Within PBE+D2, Ge5SiN8 (F-43m) is found to have a m_e* of 0.39 m_0.
Within r2SCAN meta-GGA, Li2BiNbO6 (R3) (remark: doubtful: it includes the strain energy of another functional's geometry) is found to have an E_form of -2.09 eV atom⁻¹.
EuPd2Sn2 (P4/nmm) was studied in PBE+U, where its lattice parameter a equals 4.631 angstrom and its c equals 11.01 angstrom. In experiments on it, a = 4.624, c = 10.458 Å (single crystal, single-crystal X-ray diffraction).
Heusler MnNi2Sn (Fm-3m) was studied in DFT (PBE), where its bulk elastic modulus equals 141 GPa.
CdSiO3 (C2/m) (-4.5% biaxial strain in the (100) plane) was studied in MACE-MPA-0 (machine-learned potential), where its average volume per atom equals 13.3 A^3/atom. In the lab, unstrained CdSiO3 (P21/c) shows a volume of 12.62 Å³/atom (293 K, diffraction).
ordered Mg0.5Zn0.5O (P3m1) (+0.75% uniaxial strain along [0001]) was studied in PET-OMat-S (machine-learned potential), where its average volume per atom equals 12.3 A^3/atom.
Within rSCAN, thenardite (Na2SO4) (+3% biaxial strain in the (001) plane) is found to have a m_e* of 0.53 m_0.
Within DFT (PBEsol), double perovskite WMgSr2O6 (I4/m) is found to have a calculated density of 6.477 g/cm3, an avg. NN distance r_NN of 2.067 angstrom, a lattice parameter a of 5.554 angstrom, a c of 7.969 angstrom and a shortest W–X distance (X any atom) of 1.919 angstrom. Experiment gives it a = 5.588, c = 7.949 Å (295 K, X-ray diffraction).
ordered Mg0.2Zn0.8S (R3m) (+1.5% biaxial strain in the (0001) plane) was studied in DFT (PBEsol), where its average volume per atom equals 20.3 A^3/atom.
NbGaC2 (P63mc) was studied in MACE-MPA-0+D3(BJ) (machine-learned potential), where its E_form equals 0.41 eV atom⁻¹.
Within DFT (PBE), Mo2Si5C7 (R3m) (at 4 GPa) is found to have a calculated E_g of 0.00 eV.
Within DFT (PBE), La2S3 (Pnma) is found to have an average volume per atom of 25.3 A^3/atom. Measurements on it find a volume of 25.78 Å³/atom (diffraction).
GaBP2 (R3m) (+2% biaxial strain in the (0001) plane) was studied in DFT (PBE) (remark: without LO-TO splitting), where its highest-frequency Γ mode without LO–TO splitting equals 709 1/cm.
Mo3CrN4 (P2/m) was studied in SevenNet-0 (machine-learned potential), where its softest optical mode frequency at q = 0 (negative if unstable) equals -97.56 1/cm.
Within r2SCAN meta-GGA, NiCoFe2 (P4/mmm) is found to have a magnetization M of 2.21 Bohr magnetons per atom.
rutile GeO2 (P42/mnm) (at 15 GPa) was studied in DFT (PBEsol), where its relative volume change equals -5.565 %.